First-principles data

PBEsol gives HfPt2O6 (P-31m, #162) a volume of 11.3 Å3/atom. HSE06 predicts that CaLaAl2Si2 (P-3m1, #164) has a C33 of 74.46 GPa, a C44 of 51.09 GPa, a ν (Hill average) of 0.202, a v_L (polycrystal) of 6.153 km/s, a speed of sound (shear waves, polycrystal) of 3.761 km/s and a Debye temperature from elastic wave velocities of 437.5 K. r²SCAN gives TaMoPt2 (Pmmm, #47) a volume of 15.6 Å3/atom. r²SCAN gives NaAuBaTeSe (P2, #3) (-1.6% uniaxial strain parallel to [010]) a maximum distance from Na to its first-shell neighbors of 3.359 Å and a mean transverse strain ε_trans of 0.642 %. r²SCAN gives NaAgF2 (P2_1/m, #11) (+2% uniaxial strain parallel to [100]) a maximum distance from Ag to its first-shell neighbors of 2.894 Å and a mean transverse strain ε_trans of -0.678 %. HSE06 predicts that ScPd5As (P4/mmm, #123) has a density of states within about 0.2 eV of the Fermi energy of 0.166 states/eV per atom. HSE06 predicts that ZrSnO4 (Cmmm, #65) (at 2 GPa) has a calculated smallest valence-to-conduction band gap at the same k-point of 4.024 eV. PBEsol gives Ni2GeSb (P-6m2, #187) (remark: doubtful) a density of states within about 0.2 eV of the Fermi energy of 0.502 states/eV per atom. r2SCAN+D3(BJ) predicts that Zr3Al (Pmmn, #59) has a volume of 20.9 Å3/atom. Experiment gives Zr3Al (Pm-3m) a volume of 21.18 Å³/atom (diffraction). HSE06+D3(BJ) predicts that TiAuCl6 (P-1, #2) (fixed ZrAuCl6 cell) has a magnetic moment of 0.12 μB per atom. rev-vdW-DF2 gives HfTiSi2S8 (I-4m2) (-2.25% uniaxial strain along [100]) a calculated smallest valence-to-conduction band gap at the same k-point of 1.184 eV. r²SCAN gives LuScO2S (P4mm, #99) an effective mass of electrons of 0.81 mₑ. optB86b-vdW predicts that CoAg7 (I4/mmm, #139) (fixed CoPd7 cell) has a magnetic moment of 0.17 μB per atom. rVV10 gives TiPtS3Se (P3m1, #156) (remark: without LO-TO splitting) a highest Γ-point phonon frequency of 347 1/cm. N12 predicts that Cs2KCdF6 (C2/m) has a density of states within about 0.2 eV of the Fermi energy of 0.972 states/eV per atom. HSE06 predicts that RhAsSe (Pca2_1, #29) has a calculated band gap of 1.44 eV. LDA gives KNaSe (F-43m, #216) a Debye temperature from elastic wave velocities of 197.6 K. HSE06@PBE predicts that NaLi3Br4 (Pm-3m, #221) has a calculated band gap of 5.89 eV. HSE06 gives HfV2O7 (Pa-3) a calculated smallest valence-to-conduction band gap at the same k-point of 4.144 eV. PBEsol gives Y2ScAlS6 (R3, #146) a volume of 21.2 Å3/atom. r²SCAN gives Zn4Se3S (P-43m, #215) a κ_l,avg (300 K) of 16.84 W/(m·K) and a direction-averaged lattice contribution to the thermal conductivity at 300 K with every element isotopically pure of 17.55 W/(m·K). LDA gives Pb3Ge5 (Amm2) (+2.25% biaxial strain in the (010) plane) a lowest ω_opt(Γ) (< 0 if imaginary) of 30.65 1/cm. r2SCAN+rVV10 gives tin dichloride (SnCl2) (C2/m, #12) (remark: without LO-TO splitting) a highest Γ-point phonon frequency of 242 1/cm. HSE06 predicts that Ti3C2P (P63/mmc) has a ΔH_f of -1.13 eV atom⁻¹.